Computed values

GGA-PBEsol predicts that NaAg5Po2F2 [#139] has a formation energy of -0.43 eV/atom.
GGA-PBEsol predicts that CdHg3Zn4Te8 [#156] has a formation energy of -0.28 eV/atom.
HSE06 hybrid DFT predicts that Ti2Sn [#139] (remark: without LO-TO splitting) has a highest zone-center phonon of 282 cm-1.
GGA-PBEsol gives bismuth oxyselenide [#139] (-0.5% uniaxial strain parallel to [100]) a volume of 18.2 Å³/atom. Experimentally, unstrained Bi2O2Se (I4/mmm) has a volume of 18.49 Å³/atom (diffraction).
mBEEF predicts that Rb2TlAsO4 [#44] has a volume of 21.3 Å³/atom.
TPSS predicts that diamond (carbon) (+2.4% uniaxial deformation along [111], cell otherwise fixed) has a calculated band gap of 4.18 eV. In the lab, unstrained C (diamond, Fd-3m) shows a band gap of 5.47 eV (300 K).
GGA-PBEsol predicts that ordered Sr0.25Ca0.75Ge [#8] (+2% uniaxial strain parallel to [100]) (remark: without LO-TO splitting) has a highest zone-center phonon of 214 cm-1.
GGA-PBEsol gives Mg2Pb2S3Se [R3m] a calculated band gap of 1.12 eV.
r2SCAN meta-GGA gives MnNiF6 [#148] a calculated band gap of 1.89 eV.
r2SCAN meta-GGA gives strontium metaniobate [#162] a calculated band gap of 4.21 eV. In experiments on SrNb2O6 (P21/c), the band gap is 4.18 eV (powder, UV-vis diffuse reflectance absorption edge).
r2SCAN meta-GGA predicts that RbKBr2 [Fm-3m] has a static dielectric constant of 7.7.
MS0 gives HfNiCuIn [#216] (-2% (001) biaxial strain) a density of states within about 0.2 eV of the Fermi level of 0.399 states/eV per atom, a mean Fermi velocity of 4.530 10⁵ m/s, an energy relative to the unstrained cell of 5.466 meV/atom and a mean in-plane stress, positive in tension of -3.125 GPa.
optB88-vdW predicts that Pb4Zn2S3Se3 [#156] has a calculated band gap of 0.76 eV.
optB86b-vdW gives Y3Al2InN6 [#12] (at the lattice parameters of Y3Sc2InN6) a calculated smallest direct gap of 1.300 eV.
GGA-PBEsol gives CsK2P [#225] a bulk modulus of 17 GPa.
BEEF-vdW predicts that 3R-niobium diselenide [#160] (-1% (0001) biaxial strain) has a lowest optical phonon at the zone centre (negative if imaginary) of 125.6 cm⁻¹.